crystal, space group, case, functional, remark, result, expt.
Sc2Ge2Te5, P-3m1, at 4 GPa, GLLB-SC, -, mean electron mass 0.43 m_e, -
InGaZnO4, R3m, +1.2% biaxial strain in the (0001) plane, SevenNet-l3i5 (machine-learned potential), -, lowest optical phonon at the zone centre (negative if imaginary) 85.99 cm⁻¹, -
NaCl-type SrS, -, -, r2SCAN, without LO-TO splitting, top optical phonon 185 cm-1, zone-centre TO phonon = 185 cm⁻¹
SiC, I-4m2, +2% biaxial strain in the (001) plane, r2SCAN, -, volume 10.9 Å³/atom, "unstrained SiC (24-layer polytype, R3m): volume = 10.37 Å³/atom (diffraction)"
Hg5Sn, R32, -1.5% uniaxial strain along [0001], PBE, -, density of states within about 0.2 eV of the Fermi level 0.353 states/eV per atom, -
LiAuO, Fddd, -0.75% uniaxial strain along [100], PBE, -, lattice constant a 7.517 Å; lattice constant b 8.654 Å; lattice constant c 9.823 Å; density 9.143 g/cm³; mean distance to the nearest neighbour 2.005 Å; shortest distance from Au to its first shell of neighbours 2.096 Å, -
BiAgCl4, -, "sheet, uniaxial Δa/a_0 = +4%, with a the shortest lattice vector", PBEsol, -, transverse strain in the plane -1.762 %, -
Ti2MoHfO8, C2/m, -, MACE-MPA-0 (machine-learned potential), -, lowest optical phonon at the zone centre (negative if imaginary) -148.3 cm⁻¹, -
ZrHf4N5, R-3m, -, PBEsol, -, energy of formation -1.98 eV/atom, -
B2NSb, P3m1, at 2 GPa, rev-vdW-DF2, -, density 5.277 g/cm³; mean distance to the nearest neighbour 1.967 Å; mean distance from the Sb site to its first shell of neighbours 2.555 Å, -
Al5CuAg4, P-6m2, under 4.5 GPa, PET-OMat-S (machine-learned potential), -, volume 15.5 Å³/atom, -
Cu, Fm-3m, -, WC, doubtful, bulk modulus 181 GPa, bulk modulus = 140 GPa (fcc)
FeBiO3, R3c, -, PBEsol, not the ground state, net moment 0.64 μB/atom, "FeBiO3 (perovskite): saturation moment per atom = 0.01 μB (in a saturating field, 5 K, weak ferromagnetism of canted antiferromagnet, epitaxial film, SQUID magnetometry)"
Mo2W2Se3Te5, P3m1, +2% uniaxial strain parallel to [0001], rev-vdW-DF2, -, mean electron mass 0.46 m_e, -
BN, F-43m, +1.5% biaxial strain in the (111) plane, PBEsol, -, volume 6.0 Å³/atom, unstrained BN (F-43m): volume = 5.91 Å³/atom (diffraction)
In2GaAlAs4, Cm, on the lattice of In2GaAlP4, r2SCAN, without LO-TO splitting, top optical phonon 405 cm-1, -